tetragonal FeMn (P4/mmm, tetragonal) was studied in MACE-MPA-0 (machine-learned potential), where its average volume per atom equals 11 Å3/atom.

orthorhombic GaB₂As₃(1 0 0) surface (Imm2, orthorhombic) (film thickness 7.2 Å) was studied in DFT-PBE, where its valence band maximum below the vacuum level equals 5.0 eV.

Within B3LYP, monoclinic ordered In₀.₂Al₀.₂Ga₀.₆Sb (Pm, monoclinic) (remark: doubtful: it includes the strain energy of another functional's geometry) is found to have an excess enthalpy over a mechanical mixture of R3m InGa₄Sb₅ and R3m InAl₄Sb₅ of -0.273 meV/atom.

Within DFT-PBE, WC-type NbN(112̄0) surface (film thickness 8.8 Å) is found to have a computed VBM–CBM gap of 0.0 eV. Measurements on bulk NbN (Fm-3m) find a band gap of 0 eV (a metal, no gap).

The neutral Cu interstitial in ilmenite NbLiO₃ (supercell of 40 atoms) was studied in DFT-PBEsol, where its maximum atomic displacement in the host lattice equals 0.361 angstrom.

Within rev-vdW-DF2, a neutral Se-site vacancy (site 6 of 7) in trigonal ordered W₀.₇₅Mo₀.₂₅Se₁.₇₅Te₀.₂₅ (P3m1, trigonal) (36-atom simulation cell, with respect to the elemental phases) is found to have a defect formation enthalpy ΔH_f of 3.1 eV.

Within PBE+D3(BJ), the (110) surface of CaGeN2 (I-42d) (5.7 Å film) is found to have a surface energy per unit area of 1.7 J m-2.

Within DFT-HSE06, a two-dimensional crystal of Ge₄H (Cl-terminated in place of the outermost H) is found to have a valence band maximum below the vacuum level of 6.3 eV.

Sc2InN3 (I4/mmm) was studied in DFT (LDA), where its computed VBM–CBM gap equals 0.5 eV.

The neutral Li interstitial in rhombohedral ordered Sn₁.₅Ge₁.₅N₄ (R3̄m, rhombohedral) (supercell of 28 atoms) was studied in DFT-PBEsol, where its maximum atomic displacement in the host lattice equals 0.269 angstrom.

Within PBE0@PBE, cubic perovskite SrCsF₃ is found to have a computed VBM–CBM gap of 9.1 eV.

Within PBE+rVV10L, orthorhombic SnTiZr₂N₄Cl₄ (Fmm2, orthorhombic) (remark: doubtful: it includes the strain energy of another functional's geometry) is found to have an excess enthalpy over a mechanical mixture of Pmm2 ZrTiN₂Cl₂ and Pmm2 ZrSnN₂Cl₂ of 0.792 meV/atom.

hcp Cu(0001) surface (P6₃/mmc, hexagonal) (film thickness 4.2 Å) was studied in DFT (LDA) (remark: doubtful), where its near-Fermi-level density of states (DOS, window half-width ≈ 0.2 eV) equals 0.338 states/eV per atom.

The (110) surface of WSnTe4 (Imma) (11.1 Å film) was studied in r2SCAN+rVV10 (remark: doubtful: it includes the strain energy of another functional's geometry), where its surface energy per unit area equals 0.3 J m-2.

A two-dimensional crystal of rhombohedral InBiSe₂Te (R3m, rhombohedral) (3-layer-thick film) was studied in r2SCAN+D4 (remark: doubtful), where its valence band maximum below the vacuum level equals 5.6 eV.

monoclinic Ta₃Si₃C₅ (Cm, monoclinic) was studied in DFT-PBE (remark: doubtful: it includes the strain energy of another functional's geometry), where its formation energy from the elements equals 0.1 eV/atom.

orthorhombic ordered Mg₀.₄Cd₀.₂Zn₀.₄Te(0 1 0) surface (Imm2, orthorhombic) (film thickness 6.7 Å) was studied in DFT-r2SCAN, where its E_vac − E_CBM equals 3.4 eV.

S substituting for Cl in BeCl2 (C2/c) (1 in 20) was studied in MACE-MPA-0+D3(BJ) (machine-learned potential), where its substitution energy equals 2.8 eV.

Within HSE06@PBE, anatase-type ZrO2 (I41/amd) is found to have a computed min. direct gap of 6.086 eV. In the lab, ZrO2 (monoclinic, P21/c) shows a smallest direct gap of 5.3 eV (electron energy loss spectroscopy).

TaSi (Cmmm) was studied in PW91, where its average volume per atom equals 16 Å3/atom.

A neutral Cl-site vacancy in rhombohedral HfBaCCl (R3m, rhombohedral) (supercell of 28 atoms) was studied in DFT-PBEsol, where its near-Fermi-level density of states (DOS, window half-width ≈ 0.4 eV) equals 0.424 states/eV per atom.

Within DFT-PBEsol, monoclinic PbHfZr₂Si₂O₁₂ (C2, monoclinic) is found to have a ρ of 3.643 g/cm^3, an average nearest-neighbour interatomic distance of 1.773 angstrom, a lattice parameter along the a axis of 11.29 angstrom, a unit-cell edge length b of 12.82 angstrom, a cell parameter along the c axis of 5.967 angstrom and a conventional unit cell angle β of 120.5 deg.

hexagonal SrNaP(101̄0) surface (P6̄2m, hexagonal) (film thickness 6.7 Å) was studied in DFT-PBE, where its E_vac − E_CBM equals 2.5 eV.

Within optB86b-vdW, 2H-WTe₂ is found to have an average volume per atom of 25 Å3/atom.

ε-FeSi-type NiSi(0 0 1) surface (film thickness 4.5 Å) was studied in DFT-PBE, where its surface energy per unit area equals 0.9 J m-2.

A neutral As-site vacancy in pyrite-type NiAs₂ (Pa3̄, cubic) (supercell of 24 atoms) was studied in DFT-PBE, where its near-Fermi-level density of states (DOS, window half-width ≈ 0.4 eV) equals 0.384 states/eV per atom.

tetragonal Zn₂BaP₂(1 0 1) surface (I4/mmm, tetragonal) (film thickness 3.8 Å) was studied in optB88-vdW (remark: doubtful: it includes the strain energy of another functional's geometry), where its surface energy per unit area equals 0.8 J m-2.

Within DFT-PBEsol, body-centered cubic Nb(1 1 0) surface (film thickness 18.5 Å) is found to have an average nearest-neighbour interatomic distance of 2.793 angstrom, an extent of the slab's atomic coordinates along the surface normal of 15.99 angstrom and a shortest interatomic contact of 2.760 angstrom.

The (110) surface of Ti2N2O (Cmc21) (5.2 Å film) was studied in PBE+U (remark: doubtful: it includes the strain energy of another functional's geometry), where its surface energy per unit area equals 1.2 J m-2.

tetragonal ordered In₀.₈Al₀.₂P(1 0 0) surface (I4̄, tetragonal) (film thickness 4.6 Å) was studied in DFT-PBE, where its surface energy per unit area equals 0.9 J m-2.

Within DFT-PBEsol, hexagonal Ti₅Ge₃ (P6₃/mcm, hexagonal) is found to have a near-Fermi-level density of states (DOS, window half-width ≈ 0.4 eV) of 0.778 states/eV per atom.

Within PET-OMAD-S (machine-learned potential), a Zn-on-Ga substitution in chalcopyrite GaCuSe₂ (1-in-8 replacement) is found to have a substitution energy of 0.0 eV.